Simulation summary

## SrIn2P2 (P63/mmc), (11-20) surface, 4.1 Å film
DFT (PBE) results
ionization potential: 3.7 eV

## cubic dicopper oxide (Pn-3m, cubic), (111) slab, 9.8 Å thick
PBEsol+D3(BJ) results
ionization potential: 4.9 eV
measured: ionisation energy 5.62 eV (cuprite, simple cubic, (111) face, 300 K, photoemission with 6 eV laser light)

## trigonal WSSe (P-3m1, trigonal), two-dimensional crystal, 4 layers thick
DFT (PBE) results
ionization potential: 4.4 eV

## orthorhombic SnTiSe4 (Imma, orthorhombic), (110) slab, 10.4 Å thick
DFT (PBE) results
ionization potential: 5.7 eV